DFT results

r2SCAN predicts that NiPdRu2Si4 (Pm, monoclinic) has a unit cell dimension a of 5.547 Å, a length of lattice vector b of 3.053 Å, a lattice constant c of 6.329 Å, a ρ_calc of 7.430 g/cm³, a nearest-neighbor distance averaged over all atoms of 2.377 Å and an average bond length from Si to its 6 closest atoms of 2.443 Å.

r2SCAN+D3(BJ) gives Ga2Se3 (C2/m) a unit cell dimension a of 13.48 Å, a length of lattice vector b of 3.689 Å, a lattice constant c of 10.17 Å, a ρ_calc of 4.986 g/cm³, a nearest-neighbor distance averaged over all atoms of 2.399 Å and a conventional-cell β of 97.46 °.

r2SCAN predicts that γ-CuTi (P4/nmm, tetragonal) has a unit cell dimension a of 3.101 Å and a lattice constant c of 5.866 Å. Experiment gives it a = 3.108, c = 5.887 Å (γ, tetragonal).

r2SCAN+rVV10 gives GeBiSbTe4 (Pm, monoclinic) a unit cell dimension a of 7.425 Å, a length of lattice vector b of 4.283 Å, a lattice constant c of 14.34 Å, a ρ_calc of 6.761 g/cm³, a nearest-neighbor distance averaged over all atoms of 2.957 Å and a conventional-cell β of 100.1 °.

r2SCAN predicts that AuRbCl4 (C2/c, monoclinic) has a unit cell dimension a of 12.42 Å, a length of lattice vector b of 5.888 Å and a lattice constant c of 9.979 Å. As measured, it has b = 5.902 Å (crystal structure determination, on the paper's own axes).

r2SCAN+rVV10 gives substitutional Al on the Sn site (Al_Sn) in ordered Sn0.5Ge0.5O (P4/nmm, tetragonal) (1-in-8 replacement) a unit cell dimension a of 3.658 Å, a lattice constant c of 9.044 Å, a mean distance between the dopant and its 4 nearest neighbours of 1.876 Å and a change in average atomic volume of -1.665 %.

r2SCAN gives substitutional Mg on the Al site (Mg_Al) (site 4 of 6) in Al3As2Sb (Pm, monoclinic) (1-in-12 replacement) a unit cell dimension a of 7.268 Å, a length of lattice vector b of 4.069 Å, a lattice constant c of 10.23 Å, a mean distance between the dopant and its 4 nearest neighbours of 2.586 Å and a change in average atomic volume of 1.028 %.

r2SCAN predicts that substitutional In on the Pd site (In_Pd) in Ga4Pd3Pt (R3, rhombohedral) (1-in-12 replacement) has a unit cell dimension a of 6.999 Å, a lattice constant c of 8.534 Å, a mean distance between the dopant and its 13 nearest neighbours of 2.899 Å and a change in average atomic volume of 2.163 %.

r2SCAN gives ScLuLa2O6 (P-6m2, hexagonal) a unit cell dimension a of 3.786 Å and a lattice constant c of 12.58 Å.

r2SCAN gives Sn2Pd4Ca (I4/mcm, tetragonal) a unit cell dimension a of 7.990 Å and a lattice constant c of 8.588 Å.

r2SCAN predicts that substitutional Si on the P site (Si_P) in ZnFr4P2 (R-3m, rhombohedral) (1-in-8 replacement) has a unit cell dimension a of 6.316 Å, a lattice constant c of 28.00 Å, an avg. dopant–NN distance of 2.308 Å and a change in average atomic volume of 1.498 %.

HSE06 gives substitutional Ge on the Sn site (Ge_Sn) in ordered Sr0.5Ca0.5SnO3 (Pmn21, orthorhombic) (1-in-8 replacement) a unit cell dimension a of 7.928 Å, a length of lattice vector b of 5.667 Å, a lattice constant c of 5.582 Å, a mean distance between the dopant and its 6 nearest neighbours of 1.938 Å and a change in average atomic volume of -1.903 %.

PBEsol gives BiSn3Pd4Ba2 (C222, orthorhombic) a unit cell dimension a of 6.783 Å, a length of lattice vector b of 6.785 Å and a lattice constant c of 10.55 Å.

r2SCAN gives substitutional Pt on the Ru site (Pt_Ru) in Rh2RuTa (P4/mmm, tetragonal) (1-in-8 replacement) a unit cell dimension a of 3.855 Å, a lattice constant c of 3.897 Å, a mean distance between the dopant and its 12 nearest neighbours of 2.754 Å and a change in average atomic volume of 0.274 %.

PBEsol gives Ni2Mg (Fd-3m, cubic) a unit cell dimension a of 6.729 Å.

r2SCAN gives Si2N2O (Cmc21) a unit cell dimension a of 8.885 Å, a length of lattice vector b of 5.501 Å and a lattice constant c of 4.856 Å. Experiment gives it a = 8.843, b = 5.473, c = 4.835 Å (on the paper's own axes).

r2SCAN predicts that substitutional Zr on the Ti site (Zr_Ti) in Al5NiTi (R3m, rhombohedral) (1-in-4 replacement) has a unit cell dimension a of 2.865 Å, a lattice constant c of 45.40 Å, a mean distance between the dopant and its 12 nearest neighbours of 2.879 Å and a change in average atomic volume of 1.723 %.

r2SCAN gives substitutional Pb on the Ga site (Pb_Ga) in GaTi4GeN2 (P-6m2, hexagonal) (1-in-4 replacement) a unit cell dimension a of 3.024 Å, a lattice constant c of 13.19 Å, a mean distance between the dopant and its 12 nearest neighbours of 2.939 Å and a change in average atomic volume of 1.931 %.

r2SCAN gives substitutional Ga on the Ge site (Ga_Ge) (site 3 of 7) in ordered Sn0.4375Ge0.4375Si0.125 (P3m1, trigonal) (1-in-21 replacement) a unit cell dimension a of 4.261 Å, a lattice constant c of 28.08 Å, a mean distance between the dopant and its 4 nearest neighbours of 2.603 Å and a change in average atomic volume of -0.020 %.

r2SCAN predicts that substitutional W on the Ca site (W_Ca) in Y2MgCa (P4mm, tetragonal) (1-in-8 replacement) has a unit cell dimension a of 3.588 Å, a lattice constant c of 9.672 Å, a mean distance between the dopant and its 12 nearest neighbours of 3.357 Å and a change in average atomic volume of -4.651 %.

r2SCAN predicts that substitutional Al on the Ni site (Al_Ni) in NiTi2B2 (P4/mbm, tetragonal) (1-in-8 replacement) has a unit cell dimension a of 5.543 Å, a lattice constant c of 3.402 Å, a mean distance between the dopant and its 4 nearest neighbours of 2.301 Å and a change in average atomic volume of 1.032 %.

r2SCAN gives V substituting for Mn in MnFeIr2Co2Ga2 (P-4m2) (1 in 4) a unit cell dimension a of 4.184 Å, a lattice constant c of 5.883 Å, a mean distance between the dopant and its 8 nearest neighbours of 2.535 Å and a change in average atomic volume of 0.377 %.

r2SCAN predicts that Si substituting for In (site 3 of 3) in In3GaAl4As8 (Cm) (1 in 6) has a unit cell dimension a of 26.81 Å, a length of lattice vector b of 4.102 Å, a lattice constant c of 7.155 Å, a mean distance between the dopant and its 4 nearest neighbours of 2.436 Å and a change in average atomic volume of -1.247 %.

PBEsol gives CoFe2Ge (P4/mmm, tetragonal) a unit cell dimension a of 3.479 Å and a lattice constant c of 3.737 Å.

r2SCAN gives Ga7As4Sb3 (P1, triclinic) a unit cell dimension a of 4.154 Å, a length of lattice vector b of 5.853 Å and a lattice constant c of 14.96 Å.

PBEsol gives a film, in (100) orientation, of Th2NSbO (with a thickness of about 10 Å) a unit cell dimension a of 4.014 Å, a length of lattice vector b of 12.72 Å, a nearest-neighbor distance averaged over all atoms of 2.462 Å and a thickness t measured between outermost atomic centres of 7.999 Å.

r2SCAN gives substitutional Cd on the Ga site (Cd_Ga) (next to 3 As and 1 P) in Al5Ga2P5As2 (Cm, monoclinic) (25% Cd-doped) a unit cell dimension a of 17.23 Å, a length of lattice vector b of 3.893 Å, a lattice constant c of 9.646 Å, a mean distance between the dopant and its 4 nearest neighbours of 2.573 Å and a change in average atomic volume of 1.362 %.

r2SCAN predicts that Ti substituting for V (site 1 of 2) in CaZrV2O8 (I-4m2) (1 in 6) has a unit cell dimension a of 7.014 Å, a lattice constant c of 6.196 Å, a mean distance between the dopant and its 4 nearest neighbours of 1.807 Å and a change in average atomic volume of 0.962 %.

r2SCAN predicts that substitutional P on the Te site (P_Te) in HgCd2S2Te (I-4m2, tetragonal) (1-in-5 replacement) has a unit cell dimension a of 4.275 Å, a lattice constant c of 18.36 Å, a mean distance between the dopant and its 4 nearest neighbours of 2.507 Å and a change in average atomic volume of -2.301 %.

r2SCAN predicts that Ge substituting for Sb (site 1 of 4) in Al7P2AsSb4 (R3m) (1 in 16) has a unit cell dimension a of 4.154 Å, a lattice constant c of 71.85 Å, a mean distance between the dopant and its 4 nearest neighbours of 2.451 Å and a change in average atomic volume of -0.958 %.

HSE06 gives ordered Si3.5Ge2.5C (C2, monoclinic) a unit cell dimension a of 11.54 Å, a length of lattice vector b of 5.214 Å and a lattice constant c of 8.165 Å.

r2SCAN predicts that substitutional C on the Sn site (C_Sn) (site 4 of 6) in ordered Si0.5Sn0.5 (Pmm2, orthorhombic) (16.7% C-doped) has a unit cell dimension a of 3.979 Å, a length of lattice vector b of 4.108 Å, a lattice constant c of 17.53 Å, a mean distance between the dopant and its 4 nearest neighbours of 2.316 Å and a change in average atomic volume of -11.66 %.